{"formula": "Cu8Mg3Y", "sg": "Cm", "case": "Vac_Cu⁰ defect (site 4 of 4), supercell of 36 atoms", "xc": "DFT-LDA", "density of states within about 0.4 eV of the Fermi level [states/eV per atom]": 0.451}
{"formula": "(1 1 0)-oriented Co2MnTa surface", "sg": "Fm-3m", "case": "slab thickness = 6.2 Å", "xc": "vdW-DF-C09", "remark": "doubtful: it includes the strain energy of another functional's geometry", "surface energy [J/m2]": 2.96}
{"formula": "(0001)-oriented Au6GaZn8 surface", "sg": "R-3", "case": "slab thickness = 10.7 Å", "xc": "r2SCAN meta-GGA", "work function [eV]": 4.33}
{"formula": "4Hc-TaSe2", "sg": "P63mc", "xc": "optB88-vdW", "density of states within about 0.4 eV of the Fermi level [states/eV per atom]": 0.673}
{"formula": "AlAsGa3P3", "sg": "Pm", "case": "Vac_P⁰ defect (next to 4 Ga), 32-atom supercell, referenced to the pure elements", "xc": "r2SCAN+SOC", "formation energy [eV]": 3.71}
{"formula": "HMgN", "sg": "Ama2", "expt.": "HMgN (P6/m): volume 11.87 Å³/atom (300 K, diffraction)", "xc": "PET-OMat-S+D3(BJ) (machine-learned potential)", "volume [Å³/atom]": 9.4}
{"formula": "AlAs2Ga5Sb4", "sg": "Pm", "xc": "r2SCAN meta-GGA", "lattice constant a [Å]": 7.328, "lattice constant b [Å]": 4.238, "lattice constant c [Å]": 10.36, "β of the conventional cell [°]": 90.05}
{"formula": "BaGePdSi2", "sg": "I4mm", "case": "Pd_Si⁰ defect, 45-atom supercell, referenced to the pure elements", "xc": "HSE06 hybrid DFT", "remark": "doubtful: it includes the strain energy of another functional's geometry", "formation energy [eV]": -0.31}
{"formula": "Ce4Cu4O4Te3S", "sg": "I4mm", "xc": "SevenNet-0 (machine-learned potential)", "shear modulus (Hill average) [GPa]": 25.53, "Young's modulus (Hill average) [GPa]": 68.30, "highest zone-centre vibration of the computed cell [cm⁻¹]": 378.9, "energy of mixing from CeCuOTe and CeCuOS in the P4/nmm structure [meV/atom]": 3.437, "Poisson's ratio (Hill average)": 0.338, "longitudinal speed of sound in a polycrystal [km/s]": 3.810}
{"formula": "Mg8AuAl2", "sg": "Immm", "case": "neutral Au vacancy, 44-atom cell", "xc": "HSE06 hybrid DFT", "density of states within about 0.4 eV of the Fermi level [states/eV per atom]": 0.311}
{"formula": "(1 0 1)-oriented BaFe2Si2 surface", "sg": "I4/mmm", "case": "slab thickness = 7.6 Å", "xc": "DFT (PBEsol)", "density of states within about 0.2 eV of the Fermi level [states/eV per atom]": 0.858, "spin polarisation near the Fermi level [%]": -39.24, "largest spin moment on one atom [μB]": 1.562}
{"formula": "(0 0 1)-oriented Bi5Se8 surface", "sg": "F-43m", "case": "slab thickness = 11.9 Å", "xc": "DFT (PBEsol)", "density of states within about 0.2 eV of the Fermi level [states/eV per atom]": 0.434}